Computed values

Within GGA-PBEsol, LiHg2BSe4 in I-4, #82 (+3% biaxial strain parallel to (001)) is found to have a calculated lowest direct bandgap of 0.580 eV.
Within QSGW, alpha-silver gallium oxide in R-3m, #166 (+2% strain applied along the [11-20] axis) is found to have a calculated lowest direct bandgap of 4.312 eV. In the lab, unstrained AgGaO2 (Pna21) shows a band gap of 2.19 eV (powder).
Mg2GaPN4 in Pmn21, #31 (+1.6% biaxial strain in (001), no Poisson relaxation) was studied in GGA-PBEsol, where its calculated lowest direct bandgap equals 2.300 eV.
Within r2SCAN+D3(BJ), Ga2Al2As3Sb in Cmm2, #35 is found to have a calculated lowest direct bandgap of 0.865 eV.
Within HSE, CaBi2O6 in P-31m, #162 (+1% biaxial strain parallel to (0001)) is found to have a calculated lowest direct bandgap of 2.858 eV, an energy relative to the unstrained structure of 2.329 meV per atom and a direction-averaged in-plane stress σ_ip (positive for tension) of 2.525 GPa.
zincblende cadmium sulfide in F-43m, #216 (+1% strain applied along the [001] axis) was studied in HISS, where its calculated lowest direct bandgap equals 2.551 eV. Experimentally, unstrained CdS (sphalerite, F-43m) has a band gap of 2.42 eV (298 K).
ScInN2 in P-4m2, #115 was studied in TASK, where its calculated lowest direct bandgap equals 2.828 eV.
Within HSE06+D3(BJ), WSTe in P-3m1, #164 is found to have a calculated lowest direct bandgap of 1.945 eV.